Simulation summary

formula  space group  case  theory  remark  result  experiment
ZrVSi  P4/nmm  (001) surface plane, t_film = 14.5 Å  GGA-PBE  -  mean distance to the nearest neighbour 2.599 Å; distance between the film's outermost nuclei 12.12 Å; shortest distance between two atoms 2.530 Å  -
zinc-blende ZnSe  F-43m  (110) surface, 10.0 Å film  revPBE+D3(BJ)  -  computed band gap 2.0 eV  bulk ZnSe (cubic, F-43m): band gap = 2.8 eV
Al3Zn  Pm-3m  -  PET-MAD-S 1.6 (machine-learned potential)  -  volume 16 Å³ per atom  -
Ga3AlAs4  Amm2  -  GGA-PBEsol  -  lattice constant a 4.027 Å; lattice constant b 8.047 Å; lattice constant c 11.36 Å  -
ordered In0.4Ga0.6N  R3m  neutral N vacancy (site 5 of 5), 30-site supercell  LDA  doubtful  net spin moment of the cell 0.075 μB; largest spin moment on one atom 0.009 μB  -
full-Heusler FeCo2Si  -  -  r²SCAN  doubtful  density of states within about 0.2 eV of the Fermi level 0.194 states/eV per atom; spin polarisation near the Fermi level 45.72 %  -
SnCuO2  P4mm  Al replacing Cu, 1 of 8 replaced  PBE+D3(BJ)  -  substitution energy -4.4 eV  -
In5GaP6  P-4m2  neutral In vacancy (site 3 of 3), 24-atom cell  GGA-PBEsol  doubtful: the moment doesn't fit the electron count, so bands are partly filled on this k-mesh  net spin moment of the cell 1.267 μB; largest spin moment on one atom 0.115 μB  -
Li8Se3SO16  P1  -  GGA-PBEsol  -  volume 13 Å³ per atom  -
ordered Ba0.5Sr0.5O  R-3m  (11-20) surface plane, t_film = 3.8 Å  HSE06@PBE  -  computed smallest direct gap 3.227 eV  -
Rb2SiBrI5  I4mm  (100) surface plane, t_film = 7.9 Å  GGA-PBEsol  -  electron affinity 5.0 eV  -
Ta6AlSiC4  P-6m2  O replacing C (site 1 of 2), 1 of 16 replaced  r²SCAN  -  substitution energy -1.2 eV  -
SnGe3S2Se2  Pm  2D sheet, 2-layer  LDA  doubtful  electron affinity 4.1 eV  -
ordered Sn0.5Ge0.5O2  Pmn21  neutral Sn vacancy, 24-site supercell  GGA-PBEsol  -  mean outward shift of the defect site's first shell of neighbours 0.035 Å; largest shift of a host atom 0.335 Å  -
WMo3N2  Imm2  -  GGA-PBE  -  computed band gap 0.0 eV  -
BiSbS3  P21/m  2D sheet, 2-layer  PBE+D3(BJ)  -  electron affinity 5.2 eV  -
In2AlPAs2  Cm  (010) surface plane, t_film = 4.1 Å  LDA  -  surface energy 0.6 J/m²  -
W3MoS6Se2  Cm  2D sheet, 2-layer  HSE03  doubtful  ionization potential 5.8 eV  -
Al3PAsSb  P3m1  (11-20) surface, 8.2 Å film  HSE06+D3(BJ)  -  ionization potential 5.6 eV  -
CoCu  P63/mmc  (10-10) surface, 8.5 Å film  MEAM (force field)  -  surface energy 1.6 J/m²  -
CuAg2TeS3Cl  Cm  -  PBE+D3(BJ)  -  energy of mixing from Cu3TeS3Cl and Ag3TeS3Cl in the R3m structure -3.971 meV/atom  -
Ti2SiO6  C2  -  rigid-ion Morse (force field)  -  energy of mixing from SiO2 and TiO2 in the P3221 structure 15.91 meV/atom  -
AgCuIn4  I422  (100) surface plane, t_film = 6.8 Å  revPBE  -  work function 3.8 eV  -
skippenite (Bi2Se2Te)  R-3m  sheet, 1 layer  PET-OMat-S+D3(BJ) (machine-learned potential)  -  cleavage energy 0.3 J/m²  -
titanium disulphide  P-3m1  -  PBE+D3(BJ)  -  mean Fermi velocity 3.313 10⁵ m/s  -
WMoS2Te2  Cm  sheet, 1 layer  HSE06@PBE  doubtful  electron affinity 2.9 eV  -
carborundum  Ama2  -  MS2  -  density of states within about 0.4 eV of the Fermi level 0.167 states/eV per atom  -
copper chromium disulfide  R3m  (11-20) surface plane, t_film = 6.9 Å  vdW-DF2  -  work function 5.0 eV  -
rock-salt NaCl  Fm-3m  (001) surface, 5.6 Å film  r²SCAN  -  computed smallest direct gap 5.989 eV  bulk NaCl (NaCl type, Fm-3m): band gap = 8.5 eV
TaVWSi6  I4mm  -  MACE-MPA-0 (machine-learned potential)  -  energy of formation -0.4 eV per atom  -
NbSnS4  P2/m  2D sheet, 2-layer  SCAN  -  work function 5.8 eV  -
CoFe  P-6m2  -  GGA-PBE  -  volume 11 Å³ per atom  CoFe (Pm-3m): volume = 11.66 Å³/atom (diffraction)